Simulation summary

## In2Al3N5 (R3m), at 15 GPa
DSH+SOC results
calculated direct band gap: 2.746 eV

## VTiC (P4/nmm), cell parameters taken from TiVN
r²SCAN results
ρ_0 × λ (∥ c): 10.30 10⁻¹⁶ Ω m²

## CuAu (Pm-3m)
PET-OMat-S (machine-learned potential) results
volume per atom: 14.9 Å³ per atom
observed: CuAu (P4/mmm): volume = 14.39 Å³/atom (diffraction)

## MgZr3N (Pmmm), -3.6% uniaxial strain along [100]
r2SCAN+rVV10 results
density of electronic states g(E) within roughly 0.2 eV on either side of the Fermi level: 0.617 states/eV per atom

## Zn3SSe2 (I-4m2), +1.6% equibiaxial strain in (001)
Stillinger-Weber (force field) results
E_strain: 3.359 meV/atom
mean biaxial stress (tension positive): 1.517 GPa

## BiO2 (bismuth dioxide) (C2/c)
PBEsol+D3 results
calculated bandgap energy: 1.21 eV
observed: band gap = 2.0 eV (powder)

## PtV3B4 (Pmmm)
r²SCAN results
E_f: -0.74 eV/atom

## h-BN (P63/mmc), +0.5% uniaxial strain along [11-20]
HSE06+BSE results
E_b^exc of the direct-exciton ground state: 0.801 eV
first bright exciton energy E_X: 5.186 eV
refractive index at 589 nm including excitonic effects: 2.188
observed: unstrained BN (hexagonal, P63/mmc): exciton binding energy = 130 meV, refractive index = 1.8

## AgCuO2 (Pmna)
PBEsol results
calculated bandgap energy: 0.00 eV

## HfScN (P-6m2)
PBEsol results
bulk modulus B: 137 GPa

## PdGa6La (P4/mmm)
BEEF-vdW results
E_f: -0.50 eV/atom

## PdAu (P-6m2)
PBEsol results
bulk modulus B: 190 GPa

## wurtzite cadmium selenide (P63mc), -1% equibiaxial strain in (10-10)
TPSS results
E_strain: 1.245 meV/atom
mean biaxial stress (tension positive): -0.629 GPa

## PdRaBaO3 (C2/c)
r²SCAN results
mean nearest-neighbour (NN) distance of radium for a coordination number of 7: 2.816 angstrom
mean nearest-neighbour (NN) distance of barium for a coordination number of 7: 2.802 angstrom

## SrO (strontium oxide) (F-43m), cell parameters taken from BaO
r²SCAN results
ε_s: 9.0
observed: unstrained SrO (rocksalt, Fm-3m): static permittivity = 13.1

## RuPtNiAl3 (P4mm)
PBEsol results
bulk modulus B: 197 GPa

## Zn4MgSe4Te (Imm2)
r²SCAN results
lowest optical phonon frequency at Γ (imaginary shown as negative): 45.24 1/cm
ε_∞ (isotropic average): 6.203
long-wavelength refractive index n_∞ averaged over polarisation directions: 2.491

## B4PAsSb2 (I-42m), +3% equibiaxial strain in (001)
PBEsol on HSE06 bands with spin–orbit coupling results
remark: doubtful
isotropic average of the electron mobility at room temperature: 1306 cm2/V·s
electron mobility μ_n (avg. in strained plane, T = 300 K): 1835 cm2/V·s
electron mobility perpendicular to the strained plane at room temperature: 247.4 cm2/V·s
orientation-averaged mobility of holes at room temperature: 2728 cm2/V·s
μ_p (∥ strained plane, avg., 300 K): 2568 cm2/V·s
hole mobility μ_h normal to the plane of strain at room temperature: 3048 cm2/V·s

## ZnMoO4 (zinc molybdate) (P2/c), uniaxially strained by +3% along [001]
HSE06 results
calculated bandgap energy: 3.72 eV
observed: unstrained ZnMoO4 (wolframite, P2/c): band gap = 3.22 eV

## CaSrGe2Se4 (P2/m), +1.2% equibiaxial strain in (001)
PET-OMat-S (machine-learned potential) results
E_strain: 1.890 meV/atom
mean biaxial stress (tension positive): 0.954 GPa

## PtLuP (P-6m2)
PET-OMat-S (machine-learned potential) results
volume per atom: 18.3 Å³ per atom

## LaBa3 (P4/mmm)
r²SCAN results
remark: doubtful
density of electronic states g(E) within roughly 0.2 eV on either side of the Fermi level: 1.112 states/eV per atom

## MgYAu2Hg2 (P-3m1), on the lattice of MgYAu2Zn2
WC results
calculated bandgap energy: 0.00 eV

## VMoS4 (P-6m2)
rMS-RPBEl results
density of electronic states g(E) within roughly 0.2 eV on either side of the Fermi level: 0.149 states/eV per atom
spin polarization ratio near the Fermi energy: -67.01 %
largest on-site spin moment: 0.977 μB

## Ag6SrF8 (R-3), uniaxially strained by +3% along [1-100]
PBEsol results
unit-cell edge length c: 9.313 angstrom
mass density: 6.420 g/cc
⟨d_NN⟩: 2.247 angstrom
shortest bond length from F to its first coordination sphere: 2.222 angstrom
maximum distance from F to its first-shell neighbors: 2.836 angstrom
mean transverse normal strain: -1.381 %

## W2ZnS4 (Fd-3m)
HSE06 results
lowest optical phonon frequency at Γ (imaginary shown as negative): -413.3 1/cm

## Nb2LuYO8 (Cm)
HSE06 results
lowest optical phonon frequency at Γ (imaginary shown as negative): -31.05 1/cm

## NiAs-type IrSb, uniaxially strained by +2.4% along [1-100]
HSE06 results
remark: without LO-TO splitting
highest-frequency Γ mode without LO–TO splitting: 191 1/cm

## TiSc2Mg (P4/mmm)
r²SCAN results
E_f: 0.00 eV/atom

## Pd3VSe4 (P-43m), cell parameters taken from VNi3Se4
PBEsol results
⟨d_NN⟩: 2.398 angstrom
mean bond length between the Pd site and its 4 nearest neighbours: 2.382 angstrom

## In4HgSb4Se (R3m)
PBEsol results
remark: without LO-TO splitting
highest-frequency Γ mode without LO–TO splitting: 201 1/cm

## LuLiS2 (I41/amd)
PBEsol results
calculated bandgap energy: 1.72 eV